First-principles data

Calculations on tetragonal B2 S4 Sr1 [#87] with PBEsol+D3 yield an energy relative to the R-3 phase of -17.25 meV/atom.

Calculations on tetragonal ordered MgSn0.5Si0.5As2 [#121] with HSE06 yield a theoretical band gap E_g of 0.79 eV.

With PBEsol, we obtain for monoclinic C1 Fe2 La1 Si2 Y1 [#8] (ε_[010] = +2.4%, uniaxial) a DOS within ~0.2 eV of E_F of 0.490 states/eV per atom, an E(ε) − E(0) of 5.550 meV/atom and a uniaxial normal stress (compression negative) of 4.605 GPa.

With r²SCAN, we obtain for trigonal ordered CdSe0.5Te0.5 [#156] (biaxially strained by +3% in the (11-20) plane, cell otherwise fixed) an E(ε) − E(0) of 15.85 meV/atom and a ⟨σ_∥⟩ (tension positive) of 2.693 GPa.

Calculations on tetragonal In6 Sc1 Y1 [#123] with WC yield a ΔE_f of -0.42 eV/atom.

Calculations on TiPdGe [Pnma] with PET-OMat-S (machine-learned potential) yield an average volume per atom of 15.8 Å³ per atom. As measured, TiPdGe (P-62m) has a volume of 15.52 Å³/atom (293 K, diffraction).

Calculations on a two-dimensional structure of F1 Tl1 with PBEsol yield a valence band maximum below the vacuum level of 5.77 eV.

With r²SCAN, we obtain for tetragonal Cd1 Te1 [#136] (under +2.25% shear between [001] and [110]) an electron band mass of 0.10 mₑ. Measurements on unstrained Cd1 Te1 (F-43m) find an electron mass of 0.11 m_e (298 K).